First-principles data

YCe2Rb3S6 (C2/m, No. 12) by r2SCAN+rVV10 → volume 29 Å³ per atom
CaCu2AgAl2 (Cmmm) by r2SCAN → volume 17 Å³ per atom
Pt4Fe3W2 (C2/m, No. 12) by r2SCAN → volume 14 Å³ per atom
LiRhSnO4 (Imma) by r2SCAN → volume 12 Å³ per atom
Ga3IrSr (Cmcm, No. 63) by r2SCAN → volume 20 Å³ per atom
Ru5TaZr2Si2 (P4/mbm, No. 127) by r2SCAN → volume 15 Å³ per atom
Mg9Sc2La (R-3m, No. 166) by r2SCAN → volume 25 Å³ per atom
AgLaCaGe (F-43m, No. 216) by r2SCAN → volume 26 Å³ per atom
Ag3Fr4F10 (I4/mmm, No. 139) by r2SCAN → volume 19 Å³ per atom
PdRh2Hf3 (Cmmm, No. 65) by r2SCAN → volume 18 Å³ per atom
Rh5Y (P6/mmm, No. 191) by r2SCAN → volume 17 Å³ per atom [measured: volume 16.38 Å³/atom (diffraction)]
GaInMgS4 (I-4, No. 82) by r2SCAN → volume 24 Å³ per atom